DFT results

| Compound | Space group | System | expt. | Functional | Remark | Result |
|---|---|---|---|---|---|---|
| ordered Mg0.5Zn0.5O | R-3m, No. 166 | - | - | WC | - | mean atomic volume 9.6 Å^3/atom |
| ZrSiCSn | P3m1 | - | - | MACE-MPA-0 (machine-learned potential) | - | E_form 0.01 eV per atom |
| Cu2ZnGeTe4 | I-4 | +0.8% biaxial strain in the (001) plane | - | LDA | - | mean atomic volume 26.4 Å^3/atom |
| Y3Si6N11 | P4bm, No. 100 | +0.5% (001) biaxial strain | - | PBEsol | - | strain perpendicular to the (001) plane -0.179 % |
| Li4CaCdSi2 | R-3m, No. 166 | - | - | PBEsol | without LO-TO splitting | top zone-centre optical mode 404 cm^-1 |
| TaTe4 | P4/mcc, No. 124 | -3.6% (001) biaxial strain | unstrained TaTe4 (P4cc): volume = 28.89 Å³/atom (diffraction) | PBEsol | - | mean atomic volume 26.8 Å^3/atom |
| ordered Rb0.6Na0.4Br | I4/mmm, No. 139 | +3% (001) biaxial strain | - | PBE | - | strain perpendicular to the (001) plane -1.027 % |
| ScNaF4 | R-3m | +2.4% uniaxial strain along [0001] | - | PBE | - | strain energy Es 1.073 meV per atom; uniaxial stress (tension positive) 1.618 GPa |